{"formula": "monoclinic La₂AlI₃", "sg": "No. 14", "xc": "r2SCAN", "remark": "the magnetic order is undecided", "largest local moment [μB]": 0.09, "saturation magnetization [T]": 0.01, "absolute spin polarisation at the Fermi level [%]": 16, "energy by which FM order is favored over the best competing order [meV per magnetic atom]": 0.0}
{"formula": "cubic CdTe₂", "sg": "No. 205", "case": "temperature: 300", "xc": "Boltzmann equation in r2SCAN+rVV10", "average lattice thermal conductivity at 300 K from the Boltzmann transport equation with r2SCAN [W m⁻¹ K⁻¹]": 0.79, "minimum over directions of the lattice thermal conductivity κl at 300 K from r2SCAN Boltzmann transport [W m⁻¹ K⁻¹]": 0.79, "lattice thermal conductivity anisotropy ratio κ_max/κ_min at 300 K (BTE, r2SCAN)": 1.00, "mean phonon Γ/ω at 300 K (r2SCAN BTE) [%]": 6.80, "off-diagonal fraction κOD/κL at 300 K (BTE, r2SCAN) [%]": 22.43}
{"formula": "1T-TiSe₂", "xc": "r2SCAN+D4, from the optical spectrum", "conduction-electron plasma energy [eV]": 1.56, "expt.": "plasma energy = 0.992 eV (single crystal, in the basal plane, 300 K, Drude-Lorentz fit to infrared reflectance)"}
{"formula": "monoclinic FeTlAlH₆ (110) surface", "sg": "No. 12", "case": "spin-unpolarized", "xc": "r2SCAN+rVV10", "surface energy per unit area [J m-2]": 0.15}
{"formula": "rhombohedral AlMo(BO₃)₂", "sg": "No. 148", "xc": "HSE06", "calculated E_gap [eV]": 3.79}
{"formula": "MnFeAl4N6", "sg": "R3m", "case": "wavelength: 555, thickness: 200", "xc": "PBEsol, from the optical spectrum", "conduction-electron plasma energy [eV]": 2.56}
{"formula": "monoclinic Sr₂CeHfO₆", "sg": "No. 14", "xc": "r2SCAN", "volume per atom [Å^3/atom]": 14.8}
{"formula": "LiNbO3-type ZnGeO₃", "xc": "HSE06", "calculated E_gap [eV]": 3.71}
{"formula": "cubic Li₂CuSb", "sg": "No. 216", "case": "temperature: 300", "xc": "r2SCAN+rVV10", "c-axis κ_lat at 300 K from first-principles Boltzmann transport (r²SCAN) [W m⁻¹ K⁻¹]": 4.62}
{"formula": "orthorhombic LuPd₂Cu₂", "sg": "No. 65", "xc": "PBEsol", "ΔHf [eV/atom]": -0.54}
{"formula": "rhombohedral PbHfO₃", "sg": "No. 161", "xc": "HSE06 with spin-orbit coupling", "proportion of conduction band edge spin polarization along one axis, HSE06 hybrid functional [%]": 78, "HSE06 spin splitting at the conduction band minimum [meV]": 15, "energy gap Eg from the HSE06 hybrid functional with spin–orbit interaction [eV]": 3.71, "HSE06 share of the spin texture along one axis near the VBM [%]": 87, "valence-band-edge spin splitting calculated with HSE06 [meV]": 6, "linear-in-k spin-splitting parameter of the valence band edge from HSE06 [eV Å]": 0.24, "expt.": "PbHfO3 (perovskite, Pbam): band gap = 3.4 eV (optical measurement)"}
{"formula": "monoclinic Pd₂Pt", "sg": "No. 12", "xc": "optB86b-vdW", "ΔHf [eV/atom]": -0.03}